Compound; Symmetry; Case; Functional; Remark; Theoretical electronic band gap [eV]; experiment
β-NaFeO2-type zinc germanium nitride; -; (100) slab, 13.6-Å-thick slab; HSE06@PBE; -; 2.33; bulk ZnGeN2 (orthorhombic, Pna21): band gap 3.3 eV (direct)
orthorhombic ZnSiN2; Pna21; (010) surface, 6.3 Å film; PBE+D3(BJ); -; 2.45; -
ordered Sn0.25Si0.25Ge0.5; C2/m; (100) slab, 20.5 Å layer with hydrogen surface passivation; HSE; -; 0.68; -
silicon; C2/m; -; HSE06@PBE; -; 0.76; Si (diamond cubic, Fd-3m): band gap 1.1 eV
Cu2TeSe; P-6m2; -; r²SCAN+SOC; -; 0.00; -
zinc-blende GaP; F-43m; (110) surface, 7.7 Å film; GGA-PBEsol; -; 1.12; bulk GaP (F-43m): band gap 2.26 eV (approximate)
Ba2Ag2PBi; P-6m2; (11-20) surface, 9.4 Å film; GGA-PBEsol; -; 0.54; -
tungsten dinitride; P63/mmc; (11-20) slab, 4.4-Å-thick slab; GGA-PBE; -; 0.00; -
ordered In0.5Ga0.5ScO3; Cm; -; SCAN; -; 3.34; -
barium chloride; -; slab cut parallel to the (110) plane, about 10 Å thick, with lead in place of the outermost barium; GGA-PBE; -; 3.59; -
L12 Pt3Fe; -; (111) slab, 6.7-Å-thick slab; vdW-DF-cx; not the ground state; 0.00; -
LiZn; -; slab cut parallel to the (111) plane, about 11 Å thick, with copper in place of the outermost lithium; PBEsol+D3(BJ); -; 0.00; -
TiNiGeSi; Pmn21; (100) slab, 5.8-Å-thick slab; GGA-PBE; -; 0.00; -
Ba2ZrTiO6; P4mm; -; HSEsol; -; 3.89; Ba2ZrTiO6 (alloy, Pm-3m): band gap 3.3 eV (diffuse reflectance)
Sr2PbO4-type cadmium orthostannate; -; (010) slab, 14.9-Å-thick slab; HSE06@PBE; -; 1.90; -
FeSi-type RuSi; P213; -; HSE; doubtful: the step to a band edge, which was taken from another method's bands, may not hold here; 0.67; band gap 0.31 eV (activated resistivity)
MoSeTe; P3m1; -; HSE06@PBE; -; 0.63; -
Sc2InAlN4; Pmm2; -; r²SCAN; -; 1.61; -
δ-gallium(II) selenide; -; free-standing 2D crystal, 2 monolayers; LDA; -; 1.39; GaSe (P63mc): band gap 2.3 eV (film, 3 layers, 77 K, scanning tunnelling spectroscopy)
LiMgN; Pnma; (001) surface, 10.0 Å film; GLLB-SC; -; 1.70; bulk LiMgN (alloy, Fm-3m): band gap 3.2 eV (photoacoustic spectroscopy)
IrSbS; Pmn21; -; HSE; -; 1.28; -
AgSbSeTe; P3m1; (11-20) slab, 8.5-Å-thick slab; HSE06@PBE; -; 1.40; -
ZrInN2; P4/mmm; -; GGA-PBE; -; 0.00; -
CuSe; Pmmn; -; LDA; -; 0.00; -